Calculated properties

Li₄Eu₃Sb₄ (space group #71) by r²SCAN -> mass density 5.92 g/cm^3, energy relative to competing phases -4 meV per atom, cohesive energy 3.14 eV atom⁻¹, DOS at EF 0.35 per eV per atom
dibarium ferrite (space group #187) by r²SCAN -> magnetization M 0.00 μB/atom
lanthanum hafnium oxynitride (space group #24) by HSE -> theoretical Eg 3.55 eV [measured: LaHfO2N (Pnma): band gap = 3.35 eV]
InVO₃ (space group #161) by r2SCAN+U -> magnetization M 0.40 μB/atom
CsYCoS₃ (space group #63) by r2SCAN linear response -> width of the magnon spectrum calculated by linear response 30 meV, Curie-Weiss temperature from linear response -166 K, spin-wave speed c from linear-response exchange parameters 17.8 km s⁻¹
ZnNi4O5 (space group C2/m) by r2SCAN+U -> magnetization M 0.00 μB/atom
MnFeNi₄Ga₂ (space group #123) by r²SCAN -> cell volume per atom 11.8 Å³ per atom
Ta₂BS₂ (space group #164) by r2SCAN+rVV10 -> theoretical Eg 0.00 eV
ZrS3 (space group P21/m) by HSEsol -> formation energy from the elements -1.43 eV atom⁻¹ [measured: formation enthalpy = -619.8 kJ/mol, or -1.606 eV/atom (powder, assessed value from Chemical Thermodynamics of Zirconium)]
Ra₂PbSn₂S₅ (space group #7) by r2SCAN+rVV10 -> first-step mass loss due to S release 6.1 %
Ba3Pb2O7 (space group Cmcm) by r²SCAN -> magnetization M 0.00 μB/atom
Li₂Ti₃Al₅ (space group #123) by r²SCAN -> formation energy from the elements -0.33 eV atom⁻¹
strontium ferromolybdate (space group #123) by r²SCAN -> formation energy from the elements -2.56 eV atom⁻¹
Ag₄TiTa₃O₁₂ (space group #148) by r²SCAN -> magnetization M 0.05 μB/atom
NiMn(BO₃)₂ (space group #148) by r2SCAN+U -> largest local moment 2.60 μB, μ_0M_s 0.14 T, ferromagnetic stabilization energy relative to the lowest competing magnetic order -3 meV per magnetic atom
Co₂CrBr₆ (space group #58) by r2SCAN+U+rVV10 -> mass density 4.89 g/cm^3, energy relative to competing phases 61 meV per atom
Cu₃TeS₃Cl (space group #160) by GGA-PBE -> formation energy from the elements -0.23 eV atom⁻¹
RaAl₂Se₄ (space group #5) by HSEsol -> theoretical smallest direct band-gap energy Eg,dir 3.45 eV, mass density 4.34 g/cm^3, energy relative to competing phases 100 meV per atom
Na₂MgCuH₆ (space group #225) by r²SCAN -> magnetization M 0.00 μB/atom
Ta3VO6 (space group P1) by GGA-PBE -> formation energy from the elements -2.36 eV atom⁻¹
LiMgSbO₄ (space group #74) by r²SCAN -> magnetization M 0.00 μB/atom
SrY₂Se₄ (space group #12) by HSEsol -> magnetization M 0.00 μB/atom
KTiMnH7 (space group C2/m) by GGA-PBE -> formation energy from the elements -0.18 eV atom⁻¹
La₂AgO₄ (space group #139) by r²SCAN -> formation energy from the elements -2.48 eV atom⁻¹
Mg₃AlBN₄ (space group #10) by GGA-PBE -> magnetization M 0.00 μB/atom
NaFe₂O₂N (space group #8) by r²SCAN -> largest local moment 3.38 μB, μ_0M_s 0.00 T, ferromagnetic stabilization energy relative to the lowest competing magnetic order -597 meV per magnetic atom
Cs₃AuPbGe₃ (space group #31) by r2SCAN+rVV10 -> magnetization M 0.00 μB/atom
ScIr₃ (space group #123) by r²SCAN -> cell volume per atom 15.1 Å³ per atom
Rb₃BiF₆ (space group #148) by HSE -> theoretical Eg 6.21 eV
Rb₃Mg₂HgBi₃ (space group #67) by r2SCAN+rVV10 -> formation energy from the elements -0.50 eV atom⁻¹
La₂NiTcO₆ (space group #194) by r2SCAN+rVV10 -> cell volume per atom 12.7 Å³ per atom
inverse perovskite Lu₃InN by GGA-PBE -> magnetization M 0.00 μB/atom